Computed values

ZnAuY2 [P4/mmm] / PBEsol / atomic volume: 22.0 Å3/atom
HgCd2S2Te [Imm2] / TPSS / atomic volume: 29.4 Å3/atom
MgAuCsTe2 [Cmme], under biaxial strain of +1.5% in the (010) plane / PBEsol / atomic volume: 35.0 Å3/atom
indium niobate (InNbO4) [I41/a] / r²SCAN+rVV10 / atomic volume: 11.4 Å3/atom; vs experiment: InNbO4 (P2/c): volume = 11.96 Å³/atom (diffraction)
GaPtSi [F-43m] / PET-MAD-S 1.6 (machine-learned potential) / atomic volume: 16.6 Å3/atom
Zr3MgN [Pmmm], P = 8 GPa / r2SCAN / atomic volume: 17.9 Å3/atom
NiIr2W [P4/mmm] / HSE06 / atomic volume: 13.6 Å3/atom
rock-salt cadmium oxide / HSE06 / atomic volume: 13.0 Å3/atom; vs experiment: volume = 12.95 Å³/atom (diffraction)
rhombohedral potassium iodate [R3m] / PET-OMAD-S (machine-learned potential) / atomic volume: 16.9 Å3/atom; vs experiment: KIO3 (P1): volume = 17.78 Å³/atom (diffraction)
Zn5S4Se [I-4] / PBEsol / atomic volume: 19.8 Å3/atom
kesterite ZnAg2SiS4 / r²SCAN+D3(BJ)-ATM / atomic volume: 20.5 Å3/atom
Pb2CuO4 [I4/mmm] / optB86b-vdW / atomic volume: 13.0 Å3/atom